Calculated properties

DFT-r2SCAN run on CaPdF4 (calcium palladium fluoride) (I4/mcm, tetragonal), (001) slab finished: specific surface energy = 0.54 J/m^2
DFT-r2SCAN run on ZrTaN3 (Pnma), (110) surface finished: specific surface energy = 0.83 J/m^2
DFT-r2SCAN run on TiIn2Sn intermetallic (Pmma, orthorhombic) finished: max. atomic moment = 0.65 μ_B, net magnetization = 0.00 T, abs((N_↑ − N_↓)/(N_↑ + N_↓)) at EF = 0.00 %, ferromagnetic stabilization energy relative to the lowest competing magnetic order = -7 meV per magnetic atom
DFT-r2SCAN run on Mo2CrB2 (molybdenum chromium boride) (P4/mbm, tetragonal) finished: K0 = 282 GPa
DFT-r2SCAN run on AlTiTaN4 (aluminum titanium tantalum nitride) (Pnma, orthorhombic) finished: ΔEf = -1.30 eV/atom
DFT-r2SCAN run on InCrF6 (R-3) (remark: the magnetic order is undecided) finished: magnetic moment per atom = 0.38 Bohr magnetons per atom
a learned potential, on a structure that the potential relaxed and DFT didn't run on Ca3N2 (calcium nitride) (R-3m, rhombohedral) finished: equilibrium volume V0 from ML force field relaxation only (no DFT relaxation) = 21.35 Å^3/atom, ΔEf with both energy and relaxation from an ML potential instead of DFT = -0.710 eV/atom, ΔE_MLIP vs. competing phases (MLIP-relaxed, not DFT-relaxed) = 140 meV atom⁻¹ [measured: Ca3N2 (Ia-3): formation enthalpy = -431 kJ/mol, or -0.893 eV/atom (298 K, Barin thermochemical tables)]
PET-MAD, harmonic, on a structure that the potential relaxed and DFT didn't run on Be3Sb2P4 (C2/m) finished: minimum optical mode frequency at Γ from a machine-learning force field (MLFF, imaginary modes negative) = 18 cm^-1, MLIP highest zone-center phonon frequency without the non-analytical correction = 639 cm^-1, MLIP-predicted frequency of the softest cell-doubling mode (negative for an unstable mode) = 12 cm^-1, most negative phonon frequency (MLIP, 0 if no imaginary modes) = 0 cm^-1, maximum phonon frequency (machine-learning potential) = 639 cm^-1, MLIP-predicted mean phonon wavenumber = 313 cm^-1
DFT-r2SCAN run on MnCo2Pt intermetallic (Fm-3m, cubic) finished: max. atomic moment = 3.65 μ_B, net magnetization = 1.81 T, abs((N_↑ − N_↓)/(N_↑ + N_↓)) at EF = 56 %, ferromagnetic stabilization energy relative to the lowest competing magnetic order = 152 meV per magnetic atom
DFT-r2SCAN run on Ca4SnO5 (calcium tin oxide) (P-3m1, trigonal) finished: theoretical band-gap energy = 1.82 eV
DFT-r2SCAN run on SrAgGeNbO6 (R3, rhombohedral) finished: magnetic moment per atom = 0.00 Bohr magnetons per atom
DFT-r2SCAN run on Cr3SiTe3 (R-3m, rhombohedral) finished: ΔEf = 0.13 eV/atom
r²SCAN+U+rVV10 run on VMoF8 (vanadium molybdenum fluoride) (P-1, triclinic) finished: ρ = 3.59 g/cm3, energy relative to competing phases = 6 meV atom⁻¹
r²SCAN+rVV10 run on MgCN2 (Pnma) finished: K0 = 93 GPa
DFT-HSE06 run on ZnGaAlAs2Se (P3m1, trigonal) finished: magnetic moment per atom = 0.00 Bohr magnetons per atom
DFT-r2SCAN run on Ti3Mn2Si3 (titanium manganese silicide) (P63/mcm, hexagonal), (21-30) slab finished: work function = 4.17 eV
DFT-r2SCAN run on FeRh7Be4Al4 intermetallic (P-43m, cubic) finished: average volume per atom = 12.0 Å^3/atom
DFT-r2SCAN run on Mg2Mn intermetallic (P4/nmm, tetragonal) finished: magnetic moment per atom = 0.00 Bohr magnetons per atom
PBEsol+DMFT at 600 K with a fixed double counting, paramagnetic run on Nb2MnB2 (P4/mbm), double counting: fixed, kelvin: 600 finished: DMFT-calculated electronic gap of the paramagnet = 0.0 eV, DMFT mass enhancement 1/Z = 1.50, γ_DMFT per f.u. = 14.7 mJ/(mol K²), largest dynamically screened local magnetic moment along a single axis in the paramagnetic phase (DMFT) = 0.60 μ_B, largest DMFT instantaneous local moment m_inst along the spin quantisation axis = 1.98 μ_B
DFT-r2SCAN run on K2SiP2 (Ibam, orthorhombic) finished: theoretical lowest direct bandgap = 2.06 eV
DFT-r2SCAN run on LaAuRuO4 (Pmc21) finished: max. atomic moment = 1.38 μ_B, ferromagnetic stabilization energy relative to the lowest competing magnetic order = -97 meV per magnetic atom
DFT-r2SCAN run on Ni2Pd7Sb (C2/m) (remark: the magnetic order is undecided) finished: max. atomic moment = 1.16 μ_B, net magnetization = 0.22 T, abs((N_↑ − N_↓)/(N_↑ + N_↓)) at EF = 57 %, ferromagnetic stabilization energy relative to the lowest competing magnetic order = 0.0 meV per magnetic atom
r²SCAN+U run on CuBO3 (R-3c) finished: ρ = 4.78 g/cm3, energy relative to competing phases = 151 meV atom⁻¹
PBEsol+DMFT at 600 K, paramagnetic run on Li2FeO3 (lithium iron oxide) (C2/m, monoclinic), double counting: following, bands: pbesol, kelvin: 600 finished: DMFT band gap in the paramagnetic phase = 0.8 eV, largest dynamically screened local magnetic moment along a single axis in the paramagnetic phase (DMFT) = 3.80 μ_B, largest DMFT instantaneous local moment m_inst along the spin quantisation axis = 3.92 μ_B
r²SCAN, Reuss's bound at 300 K run on TaBO4 (I41/amd, tetragonal) finished: Reuss bulk modulus KR at 300 K (r2SCAN) = 284.4 GPa
r²SCAN+rVV10 run on AlGeSe (P2/m) finished: magnetic moment per atom = 0.00 Bohr magnetons per atom
DFT-r2SCAN run on Na2NiScO4 (sodium nickel scandium oxide) (P-1, triclinic) (remark: the magnetic order is undecided) finished: magnetic moment per atom = 0.00 Bohr magnetons per atom
r²SCAN+U run on ErNi2ScO5 (erbium nickel scandium oxide) (P-1, triclinic) (remark: 4f moments left out) finished: max. atomic moment = 1.67 μ_B, net magnetization = 0.00 T, ferromagnetic stabilization energy relative to the lowest competing magnetic order = -59 meV per magnetic atom
r²SCAN+rVV10 run on ordered CdTe0.25Se0.75 (P-4m2, tetragonal) finished: ρ = 5.66 g/cm3, energy relative to competing phases = 10 meV atom⁻¹, atomisation energy per atom = 2.66 eV/atom
r²SCAN+rVV10 run on 1T-SnSe2 (P-3m1) finished: theoretical band-gap energy = 0.90 eV [measured: band gap = 1.0 eV (1T layered hexagonal (trigonal), optical absorption)]
DFT-r2SCAN run on Sr3La2Sb4 (R3) finished: average volume per atom = 35.7 Å^3/atom
DFT-HSE06 run on LiBi2OsO6 (lithium bismuth osmium oxide) (R3, rhombohedral) finished: theoretical lowest direct bandgap = 2.27 eV, ρ = 9.13 g/cm3, energy relative to competing phases = 30 meV atom⁻¹